Formula	Space group	System	Theory	Remark	Result	experimental value
InAg₃	I4/mmm, no. 139	(100)-oriented surface, t_film = 4.2 Å	GGA-PBE	doubtful: the k-mesh, or the interpolation on it, may be too coarse	average DOS within approximately ±0.2 eV of the Fermi level 0.307 states/eV per atom	-
L10 MnGa	-	(101)-oriented surface, t_film = 8.7 Å	GGA-PBEsol	-	average DOS within approximately ±0.2 eV of the Fermi level 0.647 states/eV per atom; spin polarisation in the vicinity of the Fermi level -28.43 %; max. atomic spin moment m_s 3.184 μB	-
CoPdNiSi6	Imm2	(100) surface, 7.7 Å film	GGA-PBEsol	doubtful	average DOS within approximately ±0.2 eV of the Fermi level 0.244 states/eV per atom	-
TiSnSe4	P2/m	sheet, 1 layer	r²SCAN	-	average DOS within approximately ±0.2 eV of the Fermi level 0.183 states/eV per atom	-
GaAl₂	C2/m, no. 12	(100)-oriented surface, t_film = 21.0 Å	r2SCAN+D3(BJ)	doubtful	average DOS within approximately ±0.2 eV of the Fermi level 0.364 states/eV per atom	-
Ti₃HfCN₃	R3m, no. 160	(112̄0)-oriented surface, t_film = 4.6 Å	GGA-PBE	-	average DOS within approximately ±0.2 eV of the Fermi level 0.435 states/eV per atom	-
Na₂CuO₂	Immm, no. 71	(010)-oriented surface, t_film = 6.8 Å	GGA-PBE	doubtful	average DOS within approximately ±0.2 eV of the Fermi level 0.288 states/eV per atom; spin polarisation in the vicinity of the Fermi level -6.77 %	-
TiNiGe₂	Pmn2₁, no. 31	-	GGA-PBEsol	-	average DOS within approximately ±0.2 eV of the Fermi level 0.487 states/eV per atom	-
MgAg₃	-	film, in (111) orientation,, slab thickness of about 7 Å	GGA-PBEsol	-	average DOS within approximately ±0.2 eV of the Fermi level 0.449 states/eV per atom	-
1T-titanium ditelluride	P3̄m1, no. 164	two-dimensional structure, 4-layer	PBE+D2	-	average DOS within approximately ±0.2 eV of the Fermi level 0.479 states/eV per atom	-
NiCuZn₂	Pmmm, no. 47	-	r²SCAN	-	average DOS within approximately ±0.2 eV of the Fermi level 0.381 states/eV per atom; mean magnitude of the group velocity on the Fermi surface 6.957 10⁵ m/s	-
MnFePtNi	P4mm, no. 99	-	GGA-PBE	-	average DOS within approximately ±0.2 eV of the Fermi level 0.650 states/eV per atom; mean magnitude of the group velocity on the Fermi surface 4.014 10⁵ m/s; spin polarisation in the vicinity of the Fermi level -44.26 %; max. atomic spin moment m_s 3.741 μB	-
sulphur	Pm3̄m, no. 221	-	GGA-PBE	-	average DOS within approximately ±0.2 eV of the Fermi level 0.471 states/eV per atom; mean magnitude of the group velocity on the Fermi surface 14.55 10⁵ m/s	-
beta-cobalt	-	(001)-oriented surface, t_film = 3.5 Å	GGA-PBEsol	-	average DOS within approximately ±0.2 eV of the Fermi level 1.234 states/eV per atom; spin polarisation in the vicinity of the Fermi level -74.05 %; max. atomic spin moment m_s 1.784 μB	-
Cu₂NiSn	Pmmn, no. 59	(100)-oriented surface, t_film = 4.3 Å	GGA-PBEsol	-	average DOS within approximately ±0.2 eV of the Fermi level 0.686 states/eV per atom	-
disilver fluoride	P3̄m1, no. 164	-	LDA	-	average DOS within approximately ±0.2 eV of the Fermi level 0.120 states/eV per atom	-
Ca2Au2Pb	P4/mbm	(100) surface, 3.9 Å film	GGA-PBE	doubtful	average DOS within approximately ±0.2 eV of the Fermi level 0.615 states/eV per atom	-
ordered W₀.₅Mo₀.₅	Imma, no. 74	-	GGA-PBE	-	average DOS within approximately ±0.2 eV of the Fermi level 0.524 states/eV per atom	-
AgCuNiSn	-	(110) film, about 9 Å thick, with Sb for the outermost Sn	r2SCAN+SOC	-	average DOS within approximately ±0.2 eV of the Fermi level 0.408 states/eV per atom	-
Al2Cu	Immm	(001) surface, 16.6 Å film	r2SCAN+D3(BJ)	-	average DOS within approximately ±0.2 eV of the Fermi level 0.304 states/eV per atom	-
L10 CoPt	-	(110)-oriented surface, t_film = 9.4 Å	revPBE	-	average DOS within approximately ±0.2 eV of the Fermi level 1.338 states/eV per atom; spin polarisation in the vicinity of the Fermi level -68.34 %; max. atomic spin moment m_s 2.017 μB	-
FeRu	Fd3̄m, no. 227	(001)-oriented surface, t_film = 3.7 Å	r2SCAN+rVV10	not the ground state	average DOS within approximately ±0.2 eV of the Fermi level 1.176 states/eV per atom; spin polarisation in the vicinity of the Fermi level -7.07 %; max. atomic spin moment m_s 2.953 μB	-
PtCuSn₂	P3̄m1, no. 164	(101̄0)-oriented surface, t_film = 14.2 Å	GGA-PBEsol	-	average DOS within approximately ±0.2 eV of the Fermi level 0.404 states/eV per atom	-
CuAl2-type chromium diantimonide	I4/mcm, no. 140	-	LDA	-	average DOS within approximately ±0.2 eV of the Fermi level 0.659 states/eV per atom; spin polarisation in the vicinity of the Fermi level 23.85 %; max. atomic spin moment m_s 2.011 μB	CrSb2 (marcasite, Pnnm): ordered moment = 1.94 μB (for Cr, neutron diffraction)